First-principles data

revPBE+D3(BJ) gives ordered AlP0.5As0.5 [#198] a m_h* (harmonic average over directions) of 0.216 m_0.

MACE-MPA-0+D3(BJ) (machine-learned potential) predicts that Al2 O6 Pb1 Sr1 [#121] has a heat of formation of -2.5 eV atom⁻¹.

MACE-MPA-0 (machine-learned potential) predicts that HfNiAl2 [I4/mmm] (at 4.5 GPa) has an average volume per atom of 15 A^3/atom.

GFN1-xTB (tight binding) gives Ti [Fm-3m] a total energy relative to the hexagonal close-packed (A3) phase of -11.79 meV/atom.

GGA-PBEsol predicts that As1 Li3 [#194] has a shear modulus (VRH average) of 30.82 GPa, an E_VRH of 72.08 GPa, an elastic stiffness c11 of 90.47 GPa, an elastic stiffness c12 of 19.94 GPa and an elastic stiffness c13 of 3.24 GPa.

r²SCAN gives BaMn2Al2O6 [I-42m] a magnetization M of 0.0 Bohr magnetons per atom.

DFT-LDA gives Fe [#225] (remark: doubtful) an electronic density of states near the Fermi level (within about 0.2 eV) of 1.603 states/eV per atom and a mean carrier speed at the Fermi energy of 3.804 10⁵ m/s.

DFT-LDA gives Al1 Cu6 Ni1 [#166] (in the PtCu6Al lattice) a calculated VBM–CBM gap of 0.0 eV.

r²SCAN predicts that Ba3Ti2ZrO9 [Cmmm] has an effective mass of electrons of 0.69 m_0.

GGA-PBEsol gives C2 Hf1 Si1 [#160] an average volume per atom of 13 A^3/atom.

SevenNet-l3i5 (machine-learned potential) predicts that Pt7NiGe4Si4 [Pm] (+1% biaxial strain in the (001) plane) has a strain-induced change in total energy of 1.130 meV/atom and a mean in-plane normal stress in the tension-positive convention of 1.139 GPa.

GGA-PBEsol gives C3 Ge1 Si4 [#38] an average volume per atom of 12 A^3/atom.

Measurements on Cu1 Se2 Tl1 (I-42d) find a volume of 24.81 Å³/atom (diffraction). GGA-PBE predicts that Cu1 Se2 Tl1 [#122] has an average volume per atom of 27 A^3/atom.

GGA-PBEsol gives Al1 N5 Sc2 Y2 [#8] a min. Al–1NN distance of 2.007 angstrom and a maximum first-shell bond length around aluminum of 2.313 angstrom.

GGA-PBEsol gives ordered InP0.25As0.25Sb0.5 [#160] (+2% (0001) biaxial strain, out-of-plane dimension fixed) (remark: doubtful) an electronic density of states near the Fermi level (within about 0.2 eV) of 0.052 states/eV per atom.

GGA-PBE predicts that quartz-type GaAsO4 ((0001) plane strained biaxially by +1%) (remark: doubtful) has a m_h* (harmonic average over directions) of 5.491 m_0.